Calculated properties

* cubic Li₃Sn (No. 225), 3 GPa: r2SCAN+D3(BJ) density of states N(E) averaged over approximately E_F ± 0.2 eV 0.280 states/eV per atom, Fermi velocity averaged over the Fermi surface 9.049 10⁵ m/s
* monoclinic ScMo₅ (No. 12), ε_biax = +1.5% in the (001) plane: HSEsol volume per atom 16.0 A^3/atom
* tetragonal ScZrP₂ (No. 123): r2SCAN bulk resistivity at room temperature 18.9 micro-ohm cm
* tetragonal La₂W₄PbSiGe₂C₂ (No. 107): mBEEF density of states N(E) averaged over approximately E_F ± 0.4 eV 0.461 states/eV per atom, alloy formation enthalpy from the I4mm parent compounds La₂W₄SiGe₃C₂ and La₂W₄Pb₃SiC₂ 1.523 meV/atom
* trigonal SrLaAg₂Sb₂ (No. 164): PET-MAD-S 1.6 (machine-learned potential) lowest Γ-point phonon frequency excluding acoustic modes (imaginary reported as negative) 40.33 cm^-1
* orthorhombic BeZn₂Se₃ (No. 44), keeping the BeZn₂S₃ lattice: r2SCAN lowest Γ-point phonon frequency excluding acoustic modes (imaginary reported as negative) 59.04 cm^-1, orientationally averaged electronic relative permittivity ε_r,∞ 6.223, n_∞ (orientational average) 2.495 [measured: unstrained BeZn2Se3 (alloy, F-43m): refractive index = 2.4187 (ellipsometry in the visible)]
* Tl2Te (P-3m1): r2SCAN (remark: without LO-TO splitting) ω_max(Γ) 76 cm^-1
* hexagonal close-packed nickel: r2SCAN lattice parameter a 2.448 Å, cell length c 4.066 Å, density 9.236 g/cm^3, average distance from each atom to its closest neighbor 2.448 Å [measured: a = 2.495, c = 4.088 Å (α, hcp, 298 K); Ni (fcc, Fm-3m): density = 8.9 g/cm³ (298 K)]